VHfO4 (space group No. 12) by HSE → calculated band gap 3.07 eV
Sn3GeSi2 (space group No. 20) by HSE → calculated band gap 0.87 eV
alpha-vanadium pentoxide, +3% shear strain between [001] and [010] by GGA-PBEsol → calculated band gap 1.77 eV; vs lab value: unstrained V2O5 (Pmmn): band gap 2.2 eV
C4H12P10S8 (space group No. 2) by PBEsol+D3(BJ) → calculated band gap 0.47 eV
Zn2Ir2La (space group No. 139), +3.6% shear strain between [100] and [001] by mBEEF → calculated band gap 0.00 eV
NiLaO3 (space group No. 167), -1.5% biaxial strain in the (0001) plane by HSE → calculated band gap 0.00 eV; vs lab value: unstrained NiLaO3 (R-3c): band gap 0 eV (a metal, no gap)
Hg3S2Se (space group No. 186), +3% biaxial strain in the (0001) plane, other dimensions held by LDA → calculated band gap 0.00 eV
Ti3SnC2Se2 (space group No. 156), at 6 GPa by r²SCAN → calculated band gap 0.00 eV
monoclinic violet tungsten oxide by HSE12 → calculated band gap 0.00 eV
cubic HgCsCl3 by r2SCAN+D3(BJ) (remark: doubtful: so small a gap may close between the k-points) → calculated band gap 0.07 eV
WRhNi2 (space group I4/mmm), -1% biaxial strain in the (100) plane by HSE → calculated band gap 0.00 eV
calcium sulfite (space group No. 14) by GGA-PBEsol → calculated band gap 4.79 eV
ZrHf2N (space group No. 65) by r²SCAN → calculated band gap 0.00 eV
Sc3Te4 (space group No. 220) by LDA → calculated band gap 0.00 eV
Si5Ge4Sn (space group Imm2), -1.2% uniaxial strain along [001] by HSE → calculated band gap 0.61 eV
calcium tetraborate (space group No. 63), +3.6% biaxial strain in the (001) plane by DD-r2SCANH → calculated band gap 10.09 eV
B2 AlPd, +1% uniaxial strain along [111] by rev-vdW-DF2 → calculated band gap 0.00 eV
Cr2ZrTiN4 (space group C2/m), spins up-up-down by GGA-PBEsol → calculated band gap 0.00 eV
GaNiPtPd (space group No. 129) by HISS → calculated band gap 0.00 eV
SnGeSeTe (space group No. 160) by Hartree-Fock → calculated band gap 4.33 eV
InSc2Y3N6 (space group No. 25) by SCAN → calculated band gap 0.94 eV
C12H16CdN2S8 (space group No. 12), -1.6% biaxial strain in the (010) plane by HSE06+D3(BJ) → calculated band gap 2.36 eV
Pt8Co2MnFe (space group No. 162) by PBEsol+DMFT → calculated band gap 0.00 eV
SnCoNa2Se4 (space group No. 82) by r²SCAN → calculated band gap 1.29 eV
LaAu4Pb3 (space group P4/mmm) by HISS → calculated band gap 0.00 eV
Ni2SSe2 (space group No. 166), at 3 GPa by HSE → calculated band gap 0.00 eV
Nb7Sn (space group I4/mmm) by PBEsol+SOC → calculated band gap 0.00 eV
chalcopyrite copper gallium sulfide (space group No. 122), +0.75% uniaxial strain along [100] by GW (G₀W₀@r2SCAN) → calculated band gap 1.66 eV; vs lab value: unstrained CuGaS2 (I-42d): band gap 2.47 eV (295 K, E0(A) transition)
Ni2S3 (space group R-3), on the lattice of Ni2Se3 by r2SCAN+rVV10 → calculated band gap 0.00 eV
tetragonal perovskite potassium niobate, -1% biaxial strain in the (110) plane by HSE → calculated band gap 2.96 eV
In3Se2S (space group No. 156), at 6 GPa by optB88-vdW → calculated band gap 0.71 eV
Y2Pt6Al (space group C2/m), +0.75% biaxial strain in the (001) plane by LDA → calculated band gap 0.00 eV